DFT results

Compound; Symmetry; Case; Method; Mean atomic volume [Å³/atom]; experiment
monoclinic CdHgSe₂ (cadmium mercury selenide); Cm; -; r²SCAN; 29.2; -
rhombohedral BaSr₂Y₄O₉ (barium strontium yttrium oxide); R3; -; r²SCAN; 16.5; -
hexagonal Sr₃Na₃AsSb₂; P6̄2m; -; vdW-DF2; 32.2; -
orthorhombic Al₄InSbAs₄; Imm2; under biaxial strain of +0.5% in the (001) plane; TM; 24.9; -
NaAgPo; P4/nmm; -; LDA; 25.2; -
Hf2ZrRu3Fe3Si3; Imm2; -; MACE-MPA-0 (machine-learned potential); 14.0; -
orthorhombic Zr₂CoSi₂ (zirconium cobalt silicide); Immm; -; BEEF-vdW; 16.0; -
monoclinic silver tantalate; C2/m; -; r²SCAN-L; 14.4; AgTaO3 (R3c): volume 12.10 Å³/atom (diffraction)